Simulation summary

- ScIn2 (P6/mmm): DFT-r2SCAN cell volume per atom 22.8 A^3/atom
- half-Heusler TiCoAs, pressure: 12 GPa: DFT-PBEsol cell volume per atom 13.4 A^3/atom
- Ca2GaSn (#123): PET-OMat-S (machine-learned potential) cell volume per atom 27.0 A^3/atom
- Nb3WB4 (Cm): DFT-PBEsol cell volume per atom 10.9 A^3/atom
- TaV3CN (#44): DFT-PBEsol cell volume per atom 11.6 A^3/atom
- Sc2SnSb (#166): DFT (LDA) cell volume per atom 23.6 A^3/atom
- Y2FeZnC (#123), uniaxial strain ε = +1.2% along [110]: HSE12s cell volume per atom 17.8 A^3/atom
- InGaSbN (#129): r2SCAN+SOC cell volume per atom 20.2 A^3/atom
- Ti3VC2Si2 (P3m1): DFT-r2SCAN cell volume per atom 12.4 A^3/atom
- Cd3HgSTe3 (#6), pressure: 6 GPa: DFT-r2SCAN cell volume per atom 29.3 A^3/atom
- TiSe2 (#186), -1.6% (0001) biaxial strain: r2SCAN+D3(BJ) cell volume per atom 21.7 A^3/atom [expt.: unstrained TiSe2 (P-3m1): volume 21.60 Å³/atom (diffraction)]
- La2OCl (#166): BEEF-vdW cell volume per atom 21.7 A^3/atom
- BaIn2O4 (P21/m): DFT-r2SCAN cell volume per atom 15.7 A^3/atom [expt.: BaIn2O4 (P21/c): volume 14.68 Å³/atom (diffraction)]
- InB4N3P2 (#44): MS0 cell volume per atom 10.1 A^3/atom
- In4GaSb5 (#160): PET-MAD-S 1.6 (machine-learned potential) cell volume per atom 33.8 A^3/atom
- ScPtSn (#216): mBEEF cell volume per atom 21.4 A^3/atom [expt.: ScPtSn (P-62c): volume 19.13 Å³/atom (diffraction)]